Computed values

NiFe (Pm-3m), at the lattice parameters of NiZn by LAK → computed bandgap energy 0.00 eV
ZnSnGe2O7 (C2) by GGA-PBEsol → computed bandgap energy 2.04 eV
PbMgSSe (P3m1) by HSEsol → computed bandgap energy 1.55 eV
MgCdTe2 (P-4m2), at the lattice parameters of MgMnTe2 by HSE → computed bandgap energy 2.55 eV
CaCO3 (Pnma), under biaxial strain of -0.8% in the (001) plane by HSE06@PBE → computed bandgap energy 6.99 eV
YGa4N5 (R-3m) by TPSS → computed bandgap energy 0.71 eV
Ni2PI (Cm), under biaxial strain of +3.6% in the (001) plane by PW91 → computed bandgap energy 0.00 eV
SnSi5C6 (P3m1), under biaxial strain of -2.4% in the (0001) plane by PBE+D3 → computed bandgap energy 0.60 eV
CoNiSi4 (R-3m), under biaxial strain of -2.4% in the (0001) plane by GGA-PBE → computed bandgap energy 0.00 eV
Al2AsP (P3m1) by PBE0 → computed bandgap energy 3.09 eV
BaSrZrTiO6 (Pmm2) by PBE+U → computed bandgap energy 2.84 eV
InGaAl2N4 (P-42m), +6.75% shear strain between [110] and [001] by HSE06@PBE → computed bandgap energy 2.98 eV
Ge2Sb2Se5 (Cm), +0.8% biaxial strain in the (010) plane by optB88-vdW (remark: doubtful: the gap is so narrow that the bands may be crossed or inverted) → computed bandgap energy 0.14 eV
Sr2ZrPbO6 (P4/mmm) by HSE → computed bandgap energy 1.60 eV
Sr2ZrTiO6 (Pmm2), at the lattice parameters of Ba2ZrTiO6 by HSE → computed bandgap energy 4.00 eV
SiSn (P63mc) by HSE06@PBE → computed bandgap energy 0.96 eV
TiPtS4 (P2/m), under 3 GPa by PBE+rVV10L (remark: doubtful: the k-points may have missed a band edge, or a crossing of bands) → computed bandgap energy 0.19 eV
SnSi4Ge5 (R3m), (11-20) in-plane biaxial strain of +2%, no out-of-plane cell relaxation by GFN1-xTB (tight binding) → computed bandgap energy 0.00 eV
Ga2BAl3N6 (P31m), under biaxial strain of +2% in the (0001) plane by GGA-PBEsol → computed bandgap energy 2.97 eV
BaMgS2 (R-3m) by r²SCAN → computed bandgap energy 2.24 eV
Hg2SSe (P3m1), -1.5% biaxial strain in the (0001) plane by PBE0 → computed bandgap energy 0.00 eV
SrIBr (P4/nmm) by WC → computed bandgap energy 2.99 eV; vs expt.: SrIBr (Pnma): optical gap 5.7 eV (78 K)
Cu2CdSnO4 (C2/m), under biaxial strain of +1% in the (001) plane by HSE03 → computed bandgap energy 1.19 eV
MoO2 (Pbcn), under 5 GPa by DFT-LDA → computed bandgap energy 0.00 eV